Simulation summary

formula & symmetry & case & method & volume [Å^3/atom] & expt. \\
\hline
Mo5Ge3 & I4/mcm, #140 & - & r2SCAN & 15.0 & - \\
Bi2Mg2Te5 & P-3m1, #164 & - & rev-vdW-DF2 & 31.2 & - \\
SrHg2BeS4 & I-42m, #121 & - & r2SCAN & 22.1 & - \\
BaRhN & P4/mmm, #123 & - & r²SCAN+D3 & 21.0 & - \\
rubidium tribromoplumbate & P4/mbm, #127 & - & r²SCAN+rVV10 & 38.2 & - \\
orthorhombic zinc silicon nitride & - & - & r2SCAN & 10.3 & - \\
BaAl4O7 & C2/c, #15 & - & r2SCAN & 13.8 & - \\
Ti2B2H & R-3m, #166 & spin-restricted & r2SCAN & 8.9 & - \\
LiCuSb & R-3m, #166 & - & r2SCAN & 18.2 & - \\
AuAl & P213 & - & r2SCAN & 16.5 & - \\
Cs2PtI6 & Fm-3m & - & r2SCAN & 43.0 & volume 40.73 Å³/atom (diffraction) \\
Na4Cr2O8·3H2O & Fdd2, #43 & - & r2SCAN & 11.0 & - \\